Computed values

Calculations on 2H-NbS₂ (+2.4% biaxial (0001) strain at constant perpendicular cell length) with BEEF-vdW yield a calculated band gap of 0.00 eV. As measured, unstrained NbS2 (P63/mmc) has a band gap of 0 eV (a metal, no gap). With rVV10, we obtain for SrIn₂I₄ [C2/m, No. 12] (-1.6% (010) biaxial strain) a calculated smallest direct gap of 2.379 eV. Calculations on Zr2TiNbGe2 [P-4m2] with rev-vdW-DF2 yield a density of states within about 0.4 eV of the Fermi level of 0.630 states/eV per atom. Calculations on CaNiPb [P4/nmm, No. 129] with OFR2 yield a volume of 22.7 Å³/atom. Calculations on 4H-Ge (initial space group P63/mmc) with DFT (r2SCAN) yield a lowest optical phonon at the zone centre (negative if imaginary) of 51.88 cm⁻¹, a mean lattice thermal conductivity at 300 K of 44.75 W/(m K), a lattice thermal conductivity across the c axis at 300 K of 47.14 W/(m K), a lattice thermal conductivity along the c axis at 300 K of 39.98 W/(m K) and a mean lattice thermal conductivity at 300 K with a single isotope of each element of 50.69 W/(m K). When Ge (Fd-3m) is measured, the thermal conductivity is 60 W/(m K) (bulk). When Ge (diamond, Fd-3m) is measured, the thermal conductivity is 0.6 W/(cm K), or 60 W/(m K) and the thermal conductivity is 0.6 W/(cm K), or 60 W/(m K) (300 K). Calculations on TaPt [Cmcm, No. 63] (-3% (010) biaxial strain) with DFT (LDA) yield a density of states within about 0.2 eV of the Fermi level of 0.925 states/eV per atom and a mean Fermi velocity of 4.103 10⁵ m/s. Calculations on HgBeZn2S2Se2 [P2] with PBEsol+D3(BJ) (remark: doubtful: it includes the strain energy of another functional's geometry) yield an energy of mixing from HgZn3S2Se2 and HgBe3S2Se2 in the Cmm2 structure of -3.970 meV/atom. With DFT (r2SCAN), we obtain for CdZn₄SSe₄ [I4̄m2, No. 119] a mean electron mass of 0.13 m_e. Calculations on Si2Ge3C [Imm2] (+1.5% shear strain between [010] and [100]) with TPSS yield a density of states within about 0.2 eV of the Fermi level of 0.039 states/eV per atom. Calculations on Ag₂HgSnS₄ [I4̄2m, No. 121] (uniaxial strain ∥ [001]: +1%) with r2SCAN+SOC yield an energy relative to the unstrained cell of 0.211 meV/atom and a uniaxial stress, positive in tension of 0.277 GPa. Calculations on L12 PtPd3 [Pm-3m] (-1% biaxial strain in the (001) plane) with DFT (r2SCAN) yield a volume of 14.9 Å³/atom. With EAM (force field), we obtain for Au₃Cu [Pm3̄m, No. 221] (+3.6% [110]/[001] shear strain) a lowest optical phonon at the zone centre (negative if imaginary) of 80.71 cm⁻¹.